First-principles data

Crystal	Symmetry	System	Theory	Remark	Result	experiment
monoclinic Al1 As1 Ge2 In2 Li2	No. 9	-	DFT-r2SCAN	-	magnetic moment 0.0 Bohr magnetons per atom	-
orthorhombic B2 Be2 O5	No. 60	-	DFT-r2SCAN	-	bulk modulus 181 GPa	-
rhombohedral In1 La1 Se5 Sn3	No. 160	-	Meep, on r2SCAN with the gap of HSE06	-	extinction ratio of the wire grid at 365 nm 39.2 dB; wire-grid polarizer transmittance at 365 nm 64 %	-
orthorhombic Na1 O32 Sc1 Ti15	No. 25	-	B3LYP	-	calculated lowest direct bandgap 4.86 eV; ρ_calc 2.94 g/cm³; formation energy with respect to competing phases 76 meV/atom	-
1T-CrTe2	P-3m1	-	DFT-r2SCAN	-	mean atomic volume 27 Å³/atom	-
rhombohedral Ba4 Bi3 O12 Sn1	No. 148	-	DFT-r2SCAN	-	formation energy from the elements -2.1 eV atom⁻¹	-
trigonal S2 Zr1	No. 164	-	full matrix elements in PBEsol, on HSE06's bands	-	mobility of holes computed using the full matrix elements 33 cm2/V·s	-
trigonal Al9 N10 Sc1	No. 156	-	DFT-r2SCAN	-	ρ_calc 3.35 g/cm³; formation energy with respect to competing phases 56 meV/atom; atomization energy per atom 5.84 eV atom⁻¹	-
cubic Be1 S4 Zn3	No. 215	-	DFT-r2SCAN	-	calculated lowest direct bandgap 3.39 eV	-
cubic La1 Ni1 Sb1	No. 216	-	DFT-r2SCAN	-	bulk modulus 84 GPa	-
rhombohedral Cs4 Pt3 S5	No. 148	-	DFT-HSE06	-	calculated E_gap 2.7 eV	-
RbK3Si8	P6/mmm	-	DFT-r2SCAN	-	mean atomic volume 26 Å³/atom	-
RbNbO3	P4mm	-	DFT-r2SCAN	-	formation energy from the elements -2.7 eV atom⁻¹	-
stannite-type Cu2ZnSiTe4	-	-	DFT-HSE06	-	mean atomic volume 27 Å³/atom	-
tetragonal Be2 S1 Se1	No. 122	temperature: 300, mass of: S, mass: 127.6	Boltzmann equation in r2SCAN, with S's mass set to 127.6	-	wave-like tunneling fraction of the lattice thermal conductivity at 300 K from the Boltzmann transport equation in r2SCAN with the mass of one element altered 0.00 %; four-phonon scattering fraction for heat-carrying modes at 300 K from the Boltzmann transport equation with r2SCAN and an altered atomic mass for one element 4.0 %; Λ50 at 300 K (phonon BTE, r2SCAN, mass of one element changed) 321.6 nm; lattice thermal conductivity along the a axis at 300 K from the Boltzmann transport equation in r2SCAN with the atomic mass of one element changed 55.24 W/(m·K); κl,b (300 K, BTE, r2SCAN, mass substitution on one element) 55.24 W/(m·K); κL along c at 300 K (r2SCAN BTE, mass of one atomic species changed) 60.05 W/(m·K)	-
TlBiSe2	R-3m	(10-17) surface	r2SCAN+rVV10	-	specific surface energy 0.4 J m⁻²	-
rhombohedral As1 K1 Sr2	No. 166	-	r2SCAN+rVV10	-	mean atomic volume 51 Å³/atom	-
tetragonal As1 Be1	No. 139	-	DFT-r2SCAN	-	mean atomic volume 18 Å³/atom	-
SnSbSeSF	C2/m	-	HSE06+D3	-	mean atomic volume 22 Å³/atom	-
orthorhombic O2 Sn1	No. 60	-	DFT-r2SCAN	-	bulk modulus 196 GPa	O2 Sn1 (P42/mnm): bulk modulus 203 GPa (polycrystal, ultrasonic)
alpha-GaO(OH)	-	-	PBE0	-	calculated lowest direct bandgap 6.21 eV; ρ_calc 5.19 g/cm³	density 5.2 g/cm³ (orthorhombic); GaO(OH) (α, orthorhombic, Pnma): optical gap 5.27 eV (direct allowed, sol-gel film on quartz annealed at 300 C, UV-VIS absorption)
rhombohedral N2 Sc1 Ti1 (10-14) surface	No. 166	-	DFT-r2SCAN	-	specific surface energy 1.4 J m⁻²	-
triclinic Hf1 Mo6 S8	No. 1	-	DFT-r2SCAN	-	mean atomic volume 18 Å³/atom	-
rhombohedral N1 Sr3	No. 167	-	DFT-r2SCAN	-	modulus of rigidity (G) 8 GPa; Young's modulus of elasticity 22 GPa	-
NiSc4N3	P4mm	-	DFT (LDA)	-	modulus of rigidity (G) 116 GPa; Young's modulus of elasticity 287 GPa	-
orthorhombic Ag2 Be1 Te2	No. 43	-	r2SCAN+rVV10	-	ρ_calc 6.76 g/cm³; atomization energy per atom 3.20 eV atom⁻¹	-
TcI3	Pmmn	-	r2SCAN+rVV10	-	calculated E_gap 0.4 eV	-
orthorhombic Ga1 O4 V1	No. 19	-	DFT-HSE06	-	calculated lowest direct bandgap 5.02 eV	-
trigonal Bi2 Pb1	No. 164	-	r2SCAN+rVV10	-	ρ_calc 10.35 g/cm³; formation energy with respect to competing phases 74 meV/atom; atomization energy per atom 2.66 eV atom⁻¹; Fermi-level density of states 0.63 per eV per atom	-
Co3RuB5	Cm	-	DFT-r2SCAN	the magnetic order is undecided	magnetic moment 0.2 Bohr magnetons per atom	-
defect-spinel Al2S3	-	-	DFT-HSE06	-	mean atomic volume 19 Å³/atom	-
orthorhombic Cu1 Te2	No. 44	-	DFT-PBEsol	-	ρ_calc 6.11 g/cm³; formation energy with respect to competing phases 158 meV/atom; Fermi-level density of states 0.53 per eV per atom	-